{"formula": "orthorhombic PdNiTe", "sg": "Pnma, orthorhombic", "xc": "r²SCAN", "lattice constant a [Å]": 8.370, "lattice constant b [Å]": 3.796, "lattice constant c [Å]": 6.279, "density [g/cm³]": 9.745, "mean distance to the nearest neighbour [Å]": 2.555, "shortest distance between two atoms [Å]": 2.496}
{"formula": "rhombohedral Zr2VFe3", "sg": "R-3m, rhombohedral", "case": "Hf-for-Zr substitution, on 1 of 8 sublattice sites", "xc": "r²SCAN", "remark": "doubtful", "lattice constant a [Å]": 5.089, "lattice constant c [Å]": 12.28, "mean distance from the doped site to its 16 nearest neighbours [Å]": 2.995, "change in volume per atom [%]": -0.386}
{"formula": "orthorhombic Na2AgP", "sg": "Cmcm, orthorhombic", "case": "Cd-for-Na substitution, on 1 of 16 sublattice sites", "xc": "r²SCAN", "lattice constant a [Å]": 8.580, "lattice constant b [Å]": 7.071, "lattice constant c [Å]": 5.604, "mean distance from the doped site to its 15 nearest neighbours [Å]": 3.300, "change in volume per atom [%]": -0.958}
{"formula": "AlB2-type VB2", "sg": "P6/mmm", "case": "Te substituting for B, 2.08% Te", "xc": "r²SCAN", "lattice constant a [Å]": 3.023, "lattice constant c [Å]": 3.056, "mean distance from the doped site to its 3 nearest neighbours [Å]": 2.084, "change in volume per atom [%]": 3.951}
{"formula": "monoclinic lanthanum tantalate", "sg": "P21/c, monoclinic", "case": "C-for-O substitution (site 3 of 4), doped with 3.12% carbon", "xc": "HSE", "lattice constant a [Å]": 7.663, "lattice constant b [Å]": 5.539, "lattice constant c [Å]": 7.916, "mean distance from the doped site to its 2 nearest neighbours [Å]": 2.154, "change in volume per atom [%]": 0.790}
{"formula": "monoclinic ordered In0.875Ga0.125S", "sg": "Pm, monoclinic", "case": "Si-for-In substitution (site 5 of 5), doped with 14.3% silicon", "xc": "r²SCAN", "remark": "doubtful", "lattice constant a [Å]": 4.193}
{"formula": "orthorhombic Al4PAsSb2", "sg": "Pmm2, orthorhombic", "case": "Se-for-As substitution, on 1 of 4 sublattice sites", "xc": "r²SCAN", "lattice constant a [Å]": 4.173, "lattice constant b [Å]": 8.367, "lattice constant c [Å]": 5.822, "mean distance from the doped site to its 4 nearest neighbours [Å]": 2.601, "change in volume per atom [%]": 0.189}
{"formula": "BaPbTa2O6", "sg": "Cmmm", "xc": "r²SCAN", "lattice constant a [Å]": 5.760, "lattice constant b [Å]": 5.769, "lattice constant c [Å]": 8.159}
{"formula": "tetragonal SrMg2InSn", "sg": "I4mm, tetragonal", "xc": "r²SCAN", "lattice constant a [Å]": 4.705, "lattice constant c [Å]": 12.63, "density [g/cm³]": 4.394, "mean distance to the nearest neighbour [Å]": 3.024, "shortest distance between two atoms [Å]": 2.839}
{"formula": "trigonal Co7Ge2Si2", "sg": "P3m1, trigonal", "xc": "GGA-PBEsol", "lattice constant a [Å]": 3.869, "lattice constant c [Å]": 9.684}
{"formula": "trigonal ZrPdAs", "sg": "P31m, trigonal", "case": "Hf-for-Zr substitution, on 1 of 9 sublattice sites", "xc": "r²SCAN", "lattice constant a [Å]": 6.728, "lattice constant c [Å]": 3.963, "mean distance from the doped site to its 11 nearest neighbours [Å]": 2.940, "change in volume per atom [%]": -0.172}
{"formula": "SnGeSe2", "case": "As substituting for Se (next to 2 Ge and 1 Sn) in a sheet, 1 in 16", "xc": "GGA-PBEsol", "lattice constant a [Å]": 4.119, "lattice constant b [Å]": 8.183, "height between the outermost atoms [Å]": 2.945, "change in area per atom [%]": -1.155}
{"formula": "monoclinic MgHg2Zn2Te5", "sg": "Cm, monoclinic", "xc": "r²SCAN", "lattice constant a [Å]": 7.784, "lattice constant b [Å]": 4.494, "lattice constant c [Å]": 18.65}
{"formula": "hexagonal Co7B3", "sg": "P63mc, hexagonal", "case": "Mn-for-Co substitution (site 1 of 3), on 1 of 28 sublattice sites", "xc": "r²SCAN", "lattice constant a [Å]": 6.972, "lattice constant c [Å]": 4.293, "mean distance from the doped site to its 3 nearest neighbours [Å]": 2.090, "change in volume per atom [%]": 0.471}
{"formula": "tetragonal MnFe5Ni4", "sg": "P4/mmm, tetragonal", "case": "Co-for-Ni substitution (next to 4 Fe, 4 Mn and 4 Ni), doped with 12.5% cobalt", "xc": "GGA-PBEsol", "lattice constant a [Å]": 2.436, "lattice constant c [Å]": 18.04, "mean distance from the doped site to its 12 nearest neighbours [Å]": 2.444, "change in volume per atom [%]": -0.444}
{"formula": "B-type yttria", "case": "Sr-for-Y substitution (site 2 of 3), on 1 of 12 sublattice sites", "xc": "HSE", "lattice constant a [Å]": 14.01, "lattice constant b [Å]": 3.546, "lattice constant c [Å]": 8.639, "mean distance from the doped site to its 7 nearest neighbours [Å]": 2.542, "change in volume per atom [%]": 2.473}
{"formula": "orthorhombic Ta3B4", "sg": "Immm, orthorhombic", "case": "Pd-for-Ta substitution (7-fold site), on 1 of 15 sublattice sites", "xc": "r²SCAN", "lattice constant a [Å]": 3.117, "lattice constant b [Å]": 3.295, "lattice constant c [Å]": 14.03, "mean distance from the doped site to its 7 nearest neighbours [Å]": 2.413, "change in volume per atom [%]": -0.153}
{"formula": "monoclinic In2Ga3AlAs6", "sg": "P2, monoclinic", "case": "Sn-for-Ga substitution (site 1 of 2), on 1 of 6 sublattice sites", "xc": "r²SCAN", "lattice constant a [Å]": 5.889, "lattice constant b [Å]": 5.877, "lattice constant c [Å]": 9.291, "mean distance from the doped site to its 4 nearest neighbours [Å]": 2.652, "change in volume per atom [%]": 3.370}
{"formula": "wolframite-type indium vanadate", "sg": "P2/c, monoclinic", "case": "Al-for-vanadium substitution, on 1 of 4 sublattice sites", "xc": "r²SCAN", "lattice constant a [Å]": 4.725, "lattice constant b [Å]": 5.638, "lattice constant c [Å]": 4.980, "mean distance from the doped site to its 6 nearest neighbours [Å]": 1.889, "change in volume per atom [%]": 0.639}
{"formula": "rhombohedral scandium fluoride", "sg": "R-3c, rhombohedral", "xc": "GGA-PBEsol", "lattice constant a [Å]": 5.676, "lattice constant c [Å]": 13.92}
{"formula": "KLa2TaO6", "sg": "C2/m", "case": "S substituting for O (site 1 of 4), 1 in 24", "xc": "HSE", "lattice constant a [Å]": 12.92, "lattice constant b [Å]": 5.879, "lattice constant c [Å]": 8.969, "mean distance from the doped site to its 4 nearest neighbours [Å]": 2.668, "change in volume per atom [%]": 3.488}
{"formula": "IrRhIn2", "sg": "P4/mmm", "case": "Ag substituting for Rh, 1 in 8", "xc": "r²SCAN", "lattice constant a [Å]": 4.624, "lattice constant c [Å]": 3.138, "mean distance from the doped site to its 8 nearest neighbours [Å]": 2.848, "change in volume per atom [%]": 0.970}
{"formula": "monoclinic lanthanum fluoride molybdate", "sg": "C2/m, monoclinic", "xc": "r²SCAN", "lattice constant a [Å]": 9.968, "lattice constant b [Å]": 7.658, "lattice constant c [Å]": 7.149}
{"formula": "tetragonal Sr2CaInN", "sg": "P4/mmm, tetragonal", "case": "Hf-for-Sr substitution, on 1 of 12 sublattice sites", "xc": "r²SCAN", "lattice constant a [Å]": 5.258, "lattice constant c [Å]": 4.857, "mean distance from the doped site to its 2 nearest neighbours [Å]": 2.113, "change in volume per atom [%]": -2.932}
{"formula": "tetragonal YPtAg2", "sg": "I4/mmm, tetragonal", "case": "Mg-for-Ag substitution, on 1 of 18 sublattice sites", "xc": "r²SCAN", "lattice constant a [Å]": 4.066, "lattice constant c [Å]": 9.159, "mean distance from the doped site to its 12 nearest neighbours [Å]": 2.995, "change in volume per atom [%]": 0.469}
{"formula": "orthorhombic Ca2TiPd3Sb4", "sg": "C222, orthorhombic", "xc": "GGA-PBEsol", "lattice constant a [Å]": 6.214, "lattice constant b [Å]": 6.248, "lattice constant c [Å]": 11.50}
{"formula": "Mg3Ti5BiO15", "sg": "P1", "case": "middle pair", "xc": "HSE", "lattice constant a [Å]": 7.100, "lattice constant b [Å]": 9.267, "lattice constant c [Å]": 9.377, "shortest distance between the two Bi atoms [Å]": 3.499}
{"formula": "tetragonal Ce2Pt2In", "sg": "P4/mbm, tetragonal", "xc": "r²SCAN", "lattice constant a [Å]": 7.824, "lattice constant c [Å]": 3.742, "density [g/cm³]": 11.38, "mean distance to the nearest neighbour [Å]": 2.904, "mean distance from Pt to its 9 nearest neighbours [Å]": 2.992}
{"formula": "hexagonal EuAu5", "sg": "P6/mmm, hexagonal", "case": "Lu-for-Eu substitution, on 1 of 6 sublattice sites", "xc": "GGA-PBEsol", "lattice constant a [Å]": 5.499, "lattice constant c [Å]": 4.637, "mean distance from the doped site to its 18 nearest neighbours [Å]": 3.479, "change in volume per atom [%]": -0.550}
{"formula": "zinc silicate-V", "sg": "Imma, orthorhombic", "xc": "GGA-PBEsol", "lattice constant a [Å]": 5.753, "lattice constant b [Å]": 11.52, "lattice constant c [Å]": 8.396, "lab value": "a = 5.74, b = 11.507, c = 8.396 Å (diffraction, on the paper's own axes)"}
{"formula": "kesterite-type Cu2ZnGeTe4", "case": "P-for-Ge substitution, on 1 of 4 sublattice sites", "xc": "r²SCAN", "lattice constant a [Å]": 6.033, "lattice constant c [Å]": 11.94, "mean distance from the doped site to its 4 nearest neighbours [Å]": 2.648, "change in volume per atom [%]": -0.122}
{"formula": "hexagonal Ca5As3", "sg": "P63/mcm, hexagonal", "case": "Si-for-As substitution, doped with 8.33% silicon", "xc": "r²SCAN", "lattice constant a [Å]": 8.537, "lattice constant c [Å]": 6.770, "mean distance from the doped site to its 7 nearest neighbours [Å]": 3.056, "change in volume per atom [%]": 0.437}